r²SCAN+rVV10 gives SrMgPF [P4/nmm] a formation energy of -2.3 eV atom⁻¹.
r²SCAN+U gives Ag₂VF₈ [P1̄] a formation energy of -2.1 eV atom⁻¹.
r2SCAN meta-GGA predicts that Ca₂ThSi₆ [P3̄m1] has a formation energy of -0.4 eV atom⁻¹.
r²SCAN+rVV10 gives YBiO₂Cl₂ [P4mm] a formation energy of -2.5 eV atom⁻¹.
GGA-PBE gives Cs5LiSb2 [P63/mmc] a formation energy of -0.4 eV atom⁻¹.
HSEsol gives LiGaSiS4 [I-4] a formation energy of -1.0 eV atom⁻¹.
HSE06 hybrid DFT predicts that LiAlSe₂ (lithium aluminum selenide) [I4̄2d] has a formation energy of -1.2 eV atom⁻¹.
r2SCAN meta-GGA gives TaV₂W₂ [I4/mmm] a formation energy of 0.0 eV atom⁻¹.
r²SCAN+U predicts that BeMnAl₂O₆ [P1̄] has a formation energy of -2.8 eV atom⁻¹.
Experimentally, BaTiO3 (P4mm) has a formation enthalpy of -1660 kJ/mol (298 K, Barin's thermochemical tables). r2SCAN meta-GGA predicts that tetragonal perovskite barium titanium oxide has a formation energy of -3.4 eV atom⁻¹.
r2SCAN meta-GGA predicts that CaMnSb2 [Pnma] has a formation energy of -0.7 eV atom⁻¹.
r2SCAN meta-GGA predicts that CsRbHg₃In [R3m] has a formation energy of -0.2 eV atom⁻¹.
r2SCAN meta-GGA gives BaIn [Cmcm] a formation energy of -0.6 eV atom⁻¹.
r²SCAN+rVV10 predicts that 1T-Gd₂CBr₂ has a formation energy of -1.5 eV atom⁻¹.
GGA-PBE predicts that Lu3Pd3Ge2Si [P-62m] has a formation energy of -0.9 eV atom⁻¹.
r2SCAN meta-GGA predicts that Mn₄FeAl₃ [I4/mmm] has a formation energy of -0.2 eV atom⁻¹.